InAl$_2$Ga$_2$As$_5$ (Imm2) by PBEsol => computed band gap 0.7 eV
AgAlSe2 (P42/m) by LDA => computed band gap 2.5 eV [expt.: AgAlSe2 (I-42d): band gap 2.7 eV (powder, diffuse reflectance)]